DFT results

According to r2SCAN+D4, CaP4 in P21/c has a cell volume per atom of 22.8 Å3/atom.
According to PET-MAD-S 1.6 (machine-learned potential), sodium oxide (Na<sub>2</sub>O) in P4<sub>2</sub>/mnm has a cell volume per atom of 16.3 Å3/atom. In experiments on Na2O (Fm-3m), the volume is 14.25 Å³/atom (diffraction).
According to PBEsol, cadmium oxide (CdO) in Fm-3m has a cell volume per atom of 13.0 Å3/atom. When it is measured, the volume is 12.95 Å³/atom (diffraction).
At the r2SCANh level, mercury telluride (HgTe) in P4<sub>2</sub>/mnm shows a cell volume per atom of 37.2 Å3/atom. As measured, HgTe (F-43m) has a volume of 33.70 Å³/atom (diffraction).
According to HSE06+D3(BJ), triclinic Al₂Te₂ClI in #1 has a cell volume per atom of 32.3 Å3/atom.
According to r²SCAN, AlBN<sub>2</sub> in Pmn2<sub>1</sub> (at p = 8 GPa) has a cell volume per atom of 7.8 Å3/atom.
According to r²SCAN, Be<sub>2</sub>PN<sub>3</sub> in Cmc2<sub>1</sub> (uniaxially strained by +0.75% along [001]) has a cell volume per atom of 7.9 Å3/atom.
At the HSE06 level, CaScCu2Si2 in P-3m1 shows a cell volume per atom of 17.9 Å3/atom.
According to r²SCAN, Zr2As in P4/nmm has a cell volume per atom of 19.8 Å3/atom.
At the MACE-MPA-0 (machine-learned potential) level, mercury(II) molybdate (HgMoO<sub>4</sub>) in C2/c (+2.4% (100) biaxial strain) shows a cell volume per atom of 15.5 Å3/atom. When unstrained HgMoO4 (C2/c) is measured, the volume is 13.58 Å³/atom (diffraction).
According to HISS, AuCuIn2O4 in P-6m2 (at 4 GPa) has a cell volume per atom of 13.6 Å3/atom.
According to SevenNet-l3i5+D3(BJ) (machine-learned potential), GaRbH<sub>4</sub> in F-43m (+0.5% (111) biaxial strain) has a cell volume per atom of 17.0 Å3/atom.
At the HSE06 level, MoZr<sub>2</sub>TaP<sub>4</sub> in Pmm2 shows a cell volume per atom of 16.6 Å3/atom.
According to PBEsol, Ag<sub>2</sub>YSi<sub>2</sub> in I4/mmm has a cell volume per atom of 17.9 Å3/atom.
According to MS0, Al<sub>2</sub>GaN<sub>2</sub>P in Cm has a cell volume per atom of 13.4 Å3/atom.
According to PBEsol+U, ScAg2Si2 in I4/mmm has a cell volume per atom of 17.0 Å3/atom.
According to SevenNet-0 (machine-learned potential), Al<sub>4</sub>FeMn<sub>3</sub> in P4/mmm (+1.5% (110) biaxial strain) has a cell volume per atom of 12.7 Å3/atom.
At the vdW-DF level, SnAuLa in P6<sub>3</sub>mc (+2% (0001) biaxial strain) shows a cell volume per atom of 28.7 Å3/atom.
At the r2SCAN+D3(BJ) level, uzonite (tetraarsenic pentasulfide) (at p = 4 GPa) shows a cell volume per atom of 21.6 Å3/atom. Experimentally, As4S5 (P21/m) at ambient pressure has a volume of 25.17 Å³/atom (diffraction).
At the SevenNet-l3i5 (machine-learned potential) level, MgCa<sub>3</sub>O in Pm-3m shows a cell volume per atom of 25.5 Å3/atom.
According to r²SCAN, AlAu<sub>2</sub>Mg in P4/mmm has a cell volume per atom of 16.8 Å3/atom.
At the PBEsol level, RhV<sub>6</sub>Si in Pm-3 shows a cell volume per atom of 12.9 Å3/atom.
At the HSE06 level, InLiSi<sub>2</sub>O<sub>6</sub> in C222 shows a cell volume per atom of 14.4 Å3/atom. Measurements on InLiSi2O6 (C2/c) find a volume of 11.19 Å³/atom (diffraction).
According to SOGGA, Ag2GeMoN4 in I-4 has a cell volume per atom of 13.2 Å3/atom.